DFT-PBE predicts that a (11-20)-oriented ordered In₀.₅Ga₀.₅N surface [R3m] (5.1 Å thick film) has an ionization energy of 5.1 eV.

DFT (LDA) predicts that a (001)-oriented HfO₂ surface [Pbca] (15.3 Å thick film) (remark: doubtful: it includes the strain energy of another functional's geometry) has a surface energy γ of 1.9 J/m^2.

DFT-PBE gives ordered Hf₀.₅Zr₀.₅O₂ [I4₁/a] a theoretical maximum gap around the Fermi energy of 4.301 eV and a theoretical energy gap between occupied and unoccupied states of 4.301 eV.

DFT (LDA) gives a neutral vacant gallium site (Vac_Ga) in 3C-GaP (32-atom simulation cell) (remark: doubtful: the moment doesn't fit the electron count, so bands are partly filled on this k-mesh) a total magnetic moment per cell of 1.888 μB and a largest atomic spin magnetic moment of 0.141 μB.

r2SCAN+D4 predicts that LaHg₂ [P6/mmm] ((0001) biaxial strain, ε_∥ = -1%) has an electronic density of states near the Fermi level (within about 0.4 eV) of 0.672 states/eV per atom.

HSE06@PBE gives a (010)-oriented GaAlB₂N₄ surface [Cm] (5.7 Å thick film) (remark: doubtful: differences from other cells or methods may come from unequal k-meshes, smearings or other settings) a CBM depth below vacuum of 2.5 eV.

MACE-MPA-0 (machine-learned potential) predicts that Mg3Sn [P63/mmc] has a volume of 23 Å³ per atom.

optB88-vdW predicts that an iodine substitutional on tellurium (I_Te) (9-fold site) in TaW₃S₆Te₂ [P3m1] (1 out of 6) (remark: doubtful) has an electronic density of states near the Fermi level (within about 0.4 eV) of 0.182 states/eV per atom.

DFT-PBEsol predicts that a (11-20)-oriented K₄ZnPAs surface [R3m] (11.3 Å thick film) has a surface energy γ of 0.3 J/m^2.

DFT-r2SCAN gives a neutral B vacancy (9-fold site) in TiFeB2 [Pmn21] (32-atom cell, from the pure elements) (remark: not the ground state; doubtful: it includes the strain energy of another functional's geometry) a defect formation energy of 2.5 eV.

DFT-PBEsol gives Cs₂AgInBrCl₅ [I4mm] a density ρ of 4.312 g cm⁻³, a mean distance to the closest neighbouring atom of 2.788 Å, a unit-cell edge length a of 7.360 Å, a c-axis length of 10.60 Å, a mean nearest-neighbour (NN) distance of bromine for a coordination number of 2 of 2.715 Å and a mean nearest-neighbour (NN) distance of chlorine for a coordination number of 2 of 2.600 Å.

PBE0@PBE predicts that a slab model of the (10-10) surface of CdSe (thickness t ≈ 15 Å) has a theoretical smallest valence-to-conduction band gap at the same k-point of 2.475 eV.

DFT-r2SCAN predicts that a cobalt substitutional on manganese (Co_Mn) in MnFe₂NiB₂ [Fmm2] (1 out of 6) has an electronic density of states near the Fermi level (within about 0.4 eV) of 0.505 states/eV per atom, a degree of spin polarisation around E_F of -16.64 %, a total magnetic moment per cell of 42.74 μB and a largest atomic spin magnetic moment of 2.624 μB.

DFT-PBE gives a (100)-oriented NbNiAl₂ surface [I-4m2] (9.4 Å thick film) an electronic density of states near the Fermi level (within about 0.2 eV) of 0.801 states/eV per atom.

DFT-PBE predicts that Zn substituting for Si in VCoSi [F-43m] (1 in 8) has a unit-cell edge length a of 5.436 Å, a doped-site bond distance d_avg, averaged over the 4 nearest neighbours of 2.418 Å and a volumetric strain based on volume per atom of 1.043 %.

SevenNet-l3i5+D3(BJ) (machine-learned potential) predicts that In₃Al₃S₂Se₄ [Cm] has a polycrystalline shear modulus in the Voigt-Reuss-Hill approximation of 10.86 GPa, a Young's modulus (Voigt–Reuss–Hill average) of 28.33 GPa and a highest Γ-point phonon frequency of the simulation cell of 393.3 1/cm.

PBE0@PBE gives ordered Sn₀.₅Ge₀.₅O₂ [Pmn2₁] a theoretical E_gap of 3.1 eV.

DFT-PBEsol gives a (100)-oriented FeCo₄ surface [C2/m] (7.1 Å thick film) an electronic density of states near the Fermi level (within about 0.2 eV) of 0.996 states/eV per atom, a degree of spin polarisation around E_F of -63.14 % and a largest atomic spin magnetic moment of 2.568 μB.

DFT-PBEsol gives the (001) surface of CaBi2 [Cmcm] (6.8 Å film) a work function of 3.9 eV.

DFT-PBEsol predicts that a (110)-oriented AlScGaN₃ surface [I4mm] (4.3 Å thick film) has an ionization energy of 4.2 eV.

HSEsol predicts that Li₃AlH₆ [R-3] has a theoretical maximum gap around the Fermi energy of 4.524 eV and a theoretical energy gap between occupied and unoccupied states of 4.524 eV.

DFT-r2SCAN gives the (010) surface of Ta2O5 [Cmmm] (6.6 Å film) (remark: doubtful: it includes the strain energy of another functional's geometry) a surface energy γ of 0.9 J/m^2.

SevenNet-l3i5+D3(BJ) (machine-learned potential) predicts that Cu₂O [Pn-3m] has a ΔH_f of -0.3 eV atom⁻¹. As measured, Cu2O (Pn-3m) has a formation enthalpy of -0.584 eV/atom (298 K).

PET-OMAD-S+D3(BJ) (machine-learned potential) gives PtS2 [P-3m1] a volume of 16 Å³ per atom. Experiment gives PtS2 (P-3m1) a volume of 18.26 Å³/atom (diffraction).

PET-OMAD-S (machine-learned potential) predicts that the (001) surface of TiGe2O6 [C2] (11.6 Å film) has a surface energy γ of 0.7 J/m^2.

DFT-PBEsol predicts that a neutral vacant tellurium site (Vac_Te) (next to 1 Hg and 3 Mg) in ordered Mg₀.₅Hg₀.₅Te [R3m] (28-atom host supercell, chemical potentials taken from the elemental phases) has a defect formation energy of 2.1 eV.

DFT-r2SCAN predicts that a (10-11)-oriented GeSb₂Te₄ surface [R-3m] (7.6 Å thick film) has a theoretical E_gap of 0.0 eV.

DFT-r2SCAN predicts that a neutral Si vacancy in Sr2Ni2SiGe [Pmm2] (24-atom cell) has an electronic density of states near the Fermi level (within about 0.4 eV) of 0.716 states/eV per atom.

HSE06@PBE gives a (11-20)-oriented wurtzite ZnS surface (3.8 Å thick film) a CBM depth below vacuum of 2.8 eV. When ZnS (cubic, F-43m) is measured, the electron affinity is 3.9 eV (298 K).

DFT-r2SCAN gives Ir₄Ni₄Ge₃Si₅ [Pm] a volume of 14 Å³ per atom.

DFT-HSE06 predicts that a neutral Pb-on-S antisite in galena (PbS) [Fm-3m] (54-atom cell) has a theoretical energy gap between occupied and unoccupied states of 0.124 eV and a largest atomic spin magnetic moment of 0.605 μB.

DFT-PBE gives a slab model of the (101) surface of NiFe (roughly 10 Å in thickness, a {111} face of the cubic parent, outermost iron substituted with ruthenium) a magnetic moment of 1.2 μB/atom.